First-principles data

According to r2SCAN meta-GGA, PaBiBa2O6 (space group #148) has a calculated energy band gap of 2.8 eV.
According to HSE06 hybrid DFT, SrLiC2N (space group #1) has a calculated direct band gap of 3.67 eV.
At the r2SCAN meta-GGA level, RbFe(OH)F3 (space group Pnma) shows an average volume per atom of 13 Å³ per atom.
At the r²SCAN linear response, mean field level, dicalcium cuprate (space group #71) shows a linear-response MFA antiferromagnetic transition temperature T_N of 490 K.
As measured, BaMnO3 (R-3m) has a volume of 12.93 Å³/atom (diffraction). According to r²SCAN+U, 9R-barium manganese trioxide (space group #166) has an average volume per atom of 13 Å³ per atom.
According to r2SCAN meta-GGA, Al2CoY (space group #63) has a bulk modulus B_0 of 95 GPa.
According to GGA-PBE, Cu2Ca (space group #191) has a net spin moment of 0.0 μB/atom.
At the r2SCAN meta-GGA level, ordered RhPt2Ge0.5Si0.5 (space group #8) shows a bulk modulus B_0 of 221 GPa.
According to GGA-PBE, Ta2Hf2Mg2O11 (space group #12) (no spin) has a ΔH_f of -3.0 eV/atom.
At the r2SCAN meta-GGA level, In2La (space group #74) shows a bulk modulus B_0 of 57 GPa.
At the r2SCAN meta-GGA level, Al2PtCa (space group #63) shows a net spin moment of 0.0 μB/atom.
At the r²SCAN+rVV10 level, Na(HF)2F·H2O (space group #2) shows a calculated energy band gap of 6.6 eV.